Calculated properties

Q: What does DFT (PBE) give for Ru2Al9 (P2_1/c, no. 14) (at 1.5 GPa)?
A: The longest distance from Ru to its first shell of neighbours is 2.578 Å and the change in volume is -1.484 %.

Task: estimate the HSEsol result for MgPb2TeO6 (Fm-3m).
Answer: calculated smallest direct gap 4.130 eV

Task: estimate the DFT (PBEsol) result for wurtzite gallium nitride (P6_3mc, no. 186) (+1.5% shear strain between [1-100] and [0001]).
Answer: lowest optical phonon at the zone centre (negative if imaginary) 137.8 cm⁻¹

Q: What does AM05 give for NbPtS4 (P2/m)?
A: The density of states within about 0.2 eV of the Fermi level is 0.605 states/eV per atom.

Task: estimate the DFT (PBEsol) result for SrMnCO2 (Pmmm) (+1% uniaxial strain along [100]).
Answer: longest distance from O to its first shell of neighbours 1.972 Å and mean transverse strain -0.206 %

Task: estimate the DFT (r2SCAN) result for Li5NCl2 (R-3m, no. 166) (-0.75% uniaxial strain along [1-100]).
Answer: lattice constant a 3.604 Å, lattice constant c 28.59 Å, density 1.844 g/cm³, mean distance to the nearest neighbour 2.179 Å, shortest distance from Cl to its first shell of neighbours 2.499 Å and longest distance from Cl to its first shell of neighbours 2.562 Å

Task: estimate the PET-OMat-S (machine-learned potential) result for Fe2Pt2PdNi (Cm).
Answer: bulk modulus 160 GPa

Task: estimate the DFT (PBEsol) result for lanthanum copper oxyselenide (P4/nmm, no. 129) (+2% uniaxial strain along [100], other dimensions held).
Answer: lowest optical phonon at the zone centre (negative if imaginary) 42.40 cm⁻¹, mean electronic relative permittivity 8.272 and long-wavelength refractive index (mean over directions) 2.876

Q: What does DFT (PBE) give for molybdenum mononitride (P6_3mc, no. 186) (at 10 GPa, started as wurtzite)?
A: The volume is 11.5 Å³/atom.

Task: estimate the DFT (LDA) result for MnCoB2 (I-4m2).
Answer: density of states within about 0.2 eV of the Fermi level 0.658 states/eV per atom, spin polarisation near the Fermi level 41.71 % and largest spin moment on one atom 1.292 μB

Q: What does DFT (r2SCAN) give for β-quartz germanium dioxide (P6_222, no. 180) (at 4 GPa)?
A: The mean electron mass is 0.41 m_e.

Q: What does DFT (PBE) give for ScAl3N4 (Pmm2, no. 25) (remark: without LO-TO splitting)?
A: The top optical phonon is 726 cm-1.

Q: What does DFT (PBEsol) give for MgZn2O3 (I-4m2)?
A: The lattice constant a is 3.242 Å, the lattice constant c is 13.52 Å, the density is 4.744 g/cm³, the mean distance to the nearest neighbour is 1.972 Å, the shortest distance from Zn to its first shell of neighbours is 1.977 Å and the longest distance from Zn to its first shell of neighbours is 1.980 Å.

Task: estimate the DFT (PBE) result for Y2C2N4O (C2/c, no. 15) (+1% biaxial strain in the (001) plane).
Answer: lattice constant a 12.99 Å, lattice constant b 5.975 Å, lattice constant c 5.841 Å, density 4.142 g/cm³, mean distance to the nearest neighbour 1.588 Å and shortest distance from C to its first shell of neighbours 1.232 Å

Q: What does rigid-ion Morse (force field) give for cubic perovskite strontium titanate (+1.5% uniaxial strain along [111], other dimensions held) (remark: without LO-TO splitting)?
A: The top optical phonon is 686 cm-1.
In experiments on unstrained SrTiO3 (cubic perovskite, Pm-3m), the highest zone-centre phonon is 544 cm⁻¹ (single crystal, 300 K, infrared ellipsometry).

Q: What does DFT (PBE) give for TaTiSi2 (Cmmm, no. 65)?
A: The density is 7.708 g/cm³, the mean distance to the nearest neighbour is 2.579 Å, the lattice constant a is 3.572 Å, the lattice constant b is 4.561 Å, the lattice constant c is 7.536 Å and the mean distance from the Ta site to its 12 nearest neighbours is 2.839 Å.

Q: What does PET-OMat-S (machine-learned potential) give for Co4FePt3 (I4/mmm) (+3% biaxial strain in the (001) plane, other dimensions held)?
A: The energy relative to the unstrained cell is 28.63 meV/atom and the mean in-plane stress, positive in tension is 11.17 GPa.

Task: estimate the EAM (force field) result for Ag5Pd3 (I4/mmm, no. 139).
Answer: shear modulus (Hill average) 38.63 GPa, Young's modulus (Hill average) 105.5 GPa, elastic constant C11 201.3 GPa, elastic constant C12 80.57 GPa, elastic constant C13 115.1 GPa and elastic constant C33 154.0 GPa

Q: What does HSE06@PBE give for Sr2SI2 (Ibam, no. 72)?
A: The calculated smallest direct gap is 4.098 eV.

Q: What does optB86b-vdW give for VFeCoGe (F-43m, no. 216)?
A: The net moment is 0.49 μB/atom.
As measured, VFeCoGe (alloy, Im-3m) has a saturation moment per atom of 0.4481 μB (100 K, magnetization isotherm to 3 T).

Q: What does DFT (PBEsol) give for L11 NiCu (remark: doubtful)?
A: The density of states within about 0.2 eV of the Fermi level is 0.813 states/eV per atom.

Task: estimate the SCAN result for Al8P3As5 (Amm2) (remark: doubtful: it includes the strain energy of another functional's geometry).
Answer: energy of formation -0.66 eV/atom

Task: estimate the Stillinger-Weber (force field) result for Cd2SSe (R3m) (+1.5% biaxial strain in the (0001) plane).
Answer: energy relative to the unstrained cell 4.508 meV/atom and mean in-plane stress, positive in tension 1.799 GPa

Task: estimate the DFT (PBEsol) result for InAlO3 (R-3c, no. 167).
Answer: hole mass (harmonic mean over directions) 1.738 m_e, shear modulus (Hill average) 76.42 GPa, Young's modulus (Hill average) 203.0 GPa, elastic constant C11 328.9 GPa and elastic constant C12 228.9 GPa